## CaYbAt4 (P2/m)
r2SCAN+rVV10 results
V/N: 42.6 Å³ per atom

## Fe2Ni3 (C2/m)
r2SCAN results
V/N: 11.1 Å³ per atom

## CrNi3Pt4 (I4/mmm)
r2SCAN results
V/N: 13.4 Å³ per atom

## HfRuSb (F-43m)
r2SCAN results
V/N: 20.7 Å³ per atom

## Mn2Te2S (R-3m)
r2SCAN+rVV10 results
V/N: 23.2 Å³ per atom

## HgC4N3H5Cl2 (P21/m)
r2SCAN+rVV10 results
V/N: 12.1 Å³ per atom
measured: volume = 12.69 Å³/atom (294 K, diffraction)

## Tl3(SO4)F (P-43m)
r2SCAN results
V/N: 19.3 Å³ per atom

## Ba2CrTaO6 (Fm-3m)
r2SCAN+U results
V/N: 13.1 Å³ per atom